DFT results

## Cr1 O6 Ru1 Sr2 [Cmc2_1]
hybrid DFT (HSE06) results
electronic band gap at the HSE06 level: 1.97 eV

## Ruddlesden-Popper Sr<sub>3</sub>Fe<sub>2</sub>O<sub>6</sub> [I4/mmm]
hybrid DFT (HSE06) results
electronic band gap at the HSE06 level: 3.25 eV

## layered LiCrO<sub>2</sub> [R-3m]
hybrid DFT (HSE06) results
electronic band gap at the HSE06 level: 4.98 eV

## layered Li<sub>2</sub>MnO<sub>3</sub> [C2/m]
hybrid DFT (HSE06) results
electronic band gap at the HSE06 level: 4.20 eV
expt.: optical gap = 2.03 eV (roughly, at an unstated temperature, from the optical absorption edge)

## NaLaRe<sub>2</sub>O<sub>6</sub> [Pmn2<sub>1</sub>]
hybrid DFT (HSE06) results
electronic band gap at the HSE06 level: 2.47 eV

## Y2Mn7O10 [Pm]
hybrid DFT (HSE06) results
electronic band gap at the HSE06 level: 2.06 eV

## PbMn2O3(CO3) [P1]
hybrid DFT (HSE06) results
electronic band gap at the HSE06 level: 2.55 eV

## KNb(CN)<sub>3</sub> [P-3m1]
hybrid DFT (HSE06) results
electronic band gap at the HSE06 level: 0.73 eV

## RbCuSb2Se4 [Cmcm]
hybrid DFT (HSE06) results
electronic band gap at the HSE06 level: 0.37 eV

## FeTiO<sub>3</sub> [P1]
hybrid DFT (HSE06) results
electronic band gap at the HSE06 level: 1.79 eV

## cubic EuF<sub>2</sub>
hybrid DFT (HSE06) results
electronic band gap at the HSE06 level: 2.45 eV

## Ga<sub>2</sub>Cr<sub>3</sub>O<sub>8</sub> [C2/m]
hybrid DFT (HSE06) results
electronic band gap at the HSE06 level: 1.70 eV